Ba4GaSi3 (space group Pmm2) by DFT-r2SCAN → calculated energy band gap 0.00 eV
O7 Sn2 Sr3 (space group Cmcm) by GW (G₀W₀@r²SCAN) → calculated energy band gap 4.70 eV
Cu1 Li2 S4 Si1 (space group Pmn2₁) by DFT-HSE06 → calculated energy band gap 1.22 eV
Cs2B12Br12 (space group R-3) by DFT-HSE06 → calculated energy band gap 3.89 eV
Au1 Na1 Te3 U1 (space group Cmcm) by DFT-HSE06 → calculated energy band gap 1.06 eV
Ac2 Pb1 S4 (space group I4̄2d) by DFT-HSE06 → calculated energy band gap 2.94 eV
Cs1 Pd2 Te3 (space group P3̄m1) by DFT-HSE06 → calculated energy band gap 0.75 eV
LaBO3 (space group R3m) by DFT-HSE06 → calculated energy band gap 5.72 eV
C₃₀H₃₈N₄O₆S₂ (space group P1̄) by DFT-HSE06 → calculated energy band gap 4.22 eV
Cl6 Fe2 Tl1 (space group C2) by r²SCAN+U+rVV10 → calculated energy band gap 1.29 eV
Pr1 Rb1 S2 (space group R3̄m) by DFT-HSE06 (remark: 4f levels left out) → calculated energy band gap 3.12 eV
Cu1 Hf1 Zn4 (space group P4/mmm) by DFT-r2SCAN → calculated energy band gap 0.00 eV
K1 O5 Sb3 (space group P2₁/c) by DFT-HSE06 → calculated energy band gap 4.13 eV
Ag1 Br6 Cr1 Na2 (space group R3) by r²SCAN+U+rVV10 → calculated energy band gap 1.46 eV
C2 Li2 (space group Immm) by GW (G₀W₀@r²SCAN) → calculated energy band gap 5.98 eV
Mg8ZnAl2 (space group Immm) by DFT-r2SCAN → calculated energy band gap 0.00 eV
CsNpNbO6 (space group Imma) by DFT-HSE06 → calculated energy band gap 3.24 eV
Ca4 Sr1 Te5 (space group I4/mmm) by DFT-HSE06 → calculated energy band gap 2.30 eV
Se8 Zr5 (space group Cm) by DFT-HSE06 → calculated energy band gap 0.00 eV
Ag1 Ba2 Sn1 (space group Fm3̄m) by DFT-r2SCAN → calculated energy band gap 0.00 eV
Cl6 Ir1 Li1 Na2 (space group R3) by DFT-HSE06 → calculated energy band gap 3.87 eV
Cs2Au2Si (space group C2/c) by DFT-HSE06 → calculated energy band gap 0.00 eV
Ca3GeO (space group Pnma) by DFT-HSE06 → calculated energy band gap 0.68 eV [experiment: Ca3GeO (Imma): band gap = 0.8 eV (powder, diffuse reflectance)]
Na1 Np2 Rb3 Se6 (space group C2/m) by DFT-HSE06 → calculated energy band gap 2.49 eV
Fe2 K3 O4 (space group Fdd2) by r²SCAN+U → calculated energy band gap 1.78 eV
Ga1 La1 Te2 (space group R3̄m) by DFT-HSE06 → calculated energy band gap 0.71 eV
Ba2 Ca1 H6 (space group P3̄m1) by DFT-HSE06 → calculated energy band gap 3.05 eV
P2 Si1 Sr1 (space group I4̄2d) by DFT-HSE06 → calculated energy band gap 1.92 eV
monoclinic FeC₂O₄·2H₂O by DFT-HSE06 → calculated energy band gap 2.82 eV
Cu1 O12 P3 Ti1 Zn1 (space group R3c) by DFT-HSE06 → calculated energy band gap 2.34 eV
Rb3Sr2SbO6 (space group C2/m) by DFT-r2SCAN → calculated energy band gap 2.90 eV
Cl8 Cr1 K1 Sn2 (space group P1̄) by DFT-HSE06 → calculated energy band gap 2.97 eV